Calculations on NbO8Ti2V [#47] with SevenNet-0 (machine-learned potential) (remark: without LO-TO splitting) yield a highest zone-center phonon frequency of 693 cm⁻¹.

With PBE, we obtain for SrCeO3 [P3m1] (remark: without LO-TO splitting) a highest zone-center phonon frequency of 497 cm⁻¹.

Calculations on CaGa2Se4 [I-4] with PW91 (remark: without LO-TO splitting) yield a highest zone-center phonon frequency of 255 cm⁻¹.

Calculations on willemite-II N4Si3 [#220] ((111) biaxial strain, ε = +3%) with PBE (remark: without LO-TO splitting) yield a highest zone-center phonon frequency of 866 cm⁻¹. Experiment gives unstrained N4Si3 (beta, P63/m) a highest zone-centre phonon of 1045 cm⁻¹ (ceramic, 300 K, micro-Raman).

With PBE, we obtain for B20 CoSi (remark: without LO-TO splitting) a highest zone-center phonon frequency of 423 cm⁻¹. Experimentally, it has a highest zone-centre phonon of 420 cm⁻¹ (single crystal, infrared reflectivity).

With rev-vdW-DF2, we obtain for 1T-Se2Ta [#164] (remark: without LO-TO splitting) a highest zone-center phonon frequency of 262 cm⁻¹.

With PET-OMAD-S (machine-learned potential), we obtain for rock-salt LuTe (remark: without LO-TO splitting) a highest zone-center phonon frequency of 123 cm⁻¹.

Calculations on B1 PbS with PET-MAD-S 1.6 (machine-learned potential) (remark: without LO-TO splitting) yield a highest zone-center phonon frequency of 72 cm⁻¹. Experimentally, PbS (Fm-3m) has a highest zone-centre phonon of 65 cm⁻¹ (at 300 K).